With r2SCAN meta-GGA, we obtain for the CoCuSi₂(010) surface in Pmc2₁ (11.3-Å-thick slab) a work function of 3.97 eV.
As measured, TiB (Pnma) has a volume of 10.67 Å³/atom (diffraction). With CHGNet 0.3.0 (machine-learned potential), we obtain for FeB-type titanium monoboride a V/N of 10.7 Å³ per atom.
Calculations on a (0001) surface slab of elemental gallium (thickness ~12 Å, Al replacing the outermost Ga atoms) with GGA-PBEsol yield an average nearest-neighbor distance of 2.623 Å, a distance between the outermost atomic planes of 10.43 Å and a nearest-neighbor distance between a substituted site and the rest of the film of 2.688 Å.
Calculations on the (010) surface of Ga3Al2AsSb4 in Cm (4.3 Å film) with SCAN yield an EA of 3.80 eV.